BaTc$_2$P$_2$ (I4/mmm, no. 139)
functional: r²SCAN
atomic volume: 20.4 Å3/atom

Li$_2$CoAs (P4/nmm, no. 129)
functional: r²SCAN
net magnetic moment μ: 0.00 Bohr magnetons per atom

TlIn2Br3 (Cmcm)
functional: optB86b-vdW
net magnetic moment μ: 0.00 Bohr magnetons per atom

RbTlBr4 (I41/a)
functional: HSE
theoretical direct gap E$_g$^dir: 2.91 eV

AcAgPb (P6$_3$mc, no. 186)
functional: r²SCAN
net magnetic moment μ: 0.00 Bohr magnetons per atom

Nb4N5 (I4/m)
functional: r²SCAN
square root of the Fermi-surface average of v_F²: 7.50 10⁵ m/s

CsRbCl$_2$ (P4/mmm, no. 123)
functional: the Bethe-Salpeter equation (on r2SCAN's bands)
total oscillator strength of the first bright excitonic transition: 1.08 per nm³
E(S$_1$) − E(T$_1$): 115.0 meV
oscillator strength f of the lowest-energy bright exciton, maximized over light polarization: 1.6 per nm³
S$_1$ exciton binding energy (BSE): 0.902 eV
energy offset ΔE of the lowest optically bright exciton from the lowest singlet state: 0.000 meV
energy difference ΔE between the first non-dark singlet state and the lowest singlet state: 0.000 meV

ScMgSn (I4/mmm, no. 139)
functional: r²SCAN
net magnetic moment μ: 0.00 Bohr magnetons per atom

hexagonal Li3P (P63/mmc)
functional: r²SCAN
atomic volume: 14.6 Å3/atom
expt.: volume 14.63 Å³/atom (167 K, diffraction)

NaHgSe (C2/m, no. 12)
functional: r²SCAN
crystallographic density D$_x$: 5.85 g/cm^3
E$_{coh}$ per atom: 2.07 eV/atom

PtMoTe (P4/nmm)
functional: r2SCAN+rVV10
net magnetic moment μ: 0.00 Bohr magnetons per atom

defect chalcopyrite zinc gallium telluride
functional: HSE
theoretical direct gap E$_g$^dir: 1.99 eV
expt.: band gap 1.35 eV (defect chalcopyrite, 298 K, structure uncertain)

NaSrLaF$_6$ (P3, no. 143)
functional: r²SCAN
atomic volume: 14.1 Å3/atom

InSn$_2$Cl$_5$ (I4/mcm, no. 140)
functional: r2SCAN+rVV10
atomic volume: 27.0 Å3/atom

BaIrTlH$_6$ (F-43m, no. 216)
functional: HSE
theoretical direct gap E$_g$^dir: 2.74 eV

yttrium trichloride (P6$_3$/mcm, no. 193)
functional: r2SCAN+rVV10
crystallographic density D$_x$: 2.69 g/cm^3
E$_{coh}$ per atom: 4.66 eV/atom
expt.: YCl3 (C2/m): density 2.67 g/cm³, cohesive energy 4.64 eV per atom (heats of formation)

LiTc2Rh3 (Amm2)
functional: r²SCAN
enthalpy of formation: -0.08 eV/atom

sodium hexahydroaluminate (R-3, no. 148)
functional: GGA-PBEsol
theoretical band gap: 2.84 eV

ScCl$_2$F (Immm, no. 71)
functional: r²SCAN
net magnetic moment μ: 0.00 Bohr magnetons per atom

NaCu$_3$Se$_2$ (C2/m, no. 12), temperature: 300
functional: a constant relaxation time in r2SCAN with spin-orbit coupling
thermopower of the undoped material at 300 K: -85 μV K⁻¹

CaPbSb2Br4 (P21/m)
functional: r2SCAN+rVV10
enthalpy of formation: -1.21 eV/atom

(NF4)(HF2) (I-4m2)
functional: rev-vdW-DF2
atomic volume: 13.2 Å3/atom

Ruddlesden-Popper dibarium stannate
functional: r²SCAN
atomic volume: 16.4 Å3/atom
expt.: volume 16.17 Å³/atom (diffraction)

TiNbB$_4$ (P6/mmm, no. 191)
functional: r²SCAN
bulk resistivity at room temperature: 5.9 micro-ohm cm

FeNiSb$_2$ (P-3m1, no. 164)
functional: r2SCAN, from the Fermi surface
average plasma frequency: 4.58 eV

LiWO$_3$(OH)·H$_2$O (P2$_1$, no. 4)
functional: r2SCAN+rVV10
theoretical band gap: 2.82 eV

VRuAs (F-43m)
functional: GGA-PBEsol
theoretical band gap: 0.11 eV

Hf$_4$CN$_3$ (Cmmm, no. 65)
functional: r²SCAN
theoretical band gap: 0.00 eV

Ti2COF (P3m1)
functional: r2SCAN+rVV10, from the optical spectrum
plasma frequency ω$_p$ of the free electrons: 3.37 eV

Li$_2$SrAg$_2$ (I4/mmm, no. 139)
functional: r²SCAN
enthalpy of formation: -0.18 eV/atom

Sn$_4$As$_3$ (R-3m, no. 166)
functional: r2SCAN+rVV10, from the optical spectrum
plasma frequency ω$_p$ of the free electrons: 5.18 eV

Ca$_2$Cu (Pnma, no. 62)
functional: r²SCAN
crystallographic density D$_x$: 2.60 g/cm^3
E$_{hull}$ (compound itself excluded from the hull): -6 meV per atom
E$_{coh}$ per atom: 2.77 eV/atom
density of states at the Fermi level: 0.68 per eV per atom